First-principles data

monoclinic Au2MgSiSe2Te2 (No. 5), on the lattice of Au2CdSiSe2Te2 | AM05 | calculated bandgap energy 0.81 eV
tetragonal BaNiSn3 (No. 107), +1% biaxial strain in the (001) plane | PBEsol | calculated bandgap energy 0.00 eV
cubic Li9NS3 (No. 221) | DSH | calculated bandgap energy 4.32 eV
tetragonal Ba2MnZn2As2O2 (No. 139), +1% biaxial strain in the (001) plane, other dimensions held | r²SCAN+rVV10 | calculated bandgap energy 0.00 eV
rhombohedral Ba3Sb2O8 (No. 166), +2.4% biaxial strain in the (0001) plane, other dimensions held | HSE06 | calculated bandgap energy 4.62 eV
RuPb (Pm-3m) | HSE06 | calculated bandgap energy 0.00 eV
BaRu2BP (I4mm) | HSE06 | calculated bandgap energy 0.00 eV
Th3P4-type hafnium(IV) nitride | evGW0@r²SCAN | calculated bandgap energy 1.53 eV [expt.: band gap = 1.8 eV (at an unstated temperature, by x-ray absorption and emission)]
tetragonal Sc2Pt2Ni2ZnIn (No. 115) | r2SCAN | calculated bandgap energy 0.00 eV
wurtzite cadmium telluride | r²SCAN0 | calculated bandgap energy 2.56 eV [expt.: CdTe (P63mc): band gap = 1.47 eV (film, UV-Vis absorption)]
fct iron platinum, +3% uniaxial strain along [100] | PBEsol+DMFT | calculated bandgap energy 0.00 eV
BaPbO3 (Imma) | vdW-DF-cx | calculated bandgap energy 0.26 eV
triclinic YIn2ScO6 (No. 1), on the lattice of La2YScO6 | M08-HX | calculated bandgap energy 5.86 eV
MnRu2As (Fm-3m) | PBEsol | calculated bandgap energy 0.00 eV
PtTeCl2 (P-1) | HISS | calculated bandgap energy 1.86 eV
monoclinic ZnAsS3 (No. 12), +1% biaxial strain in the (001) plane | HSE06+D3 | calculated bandgap energy 2.65 eV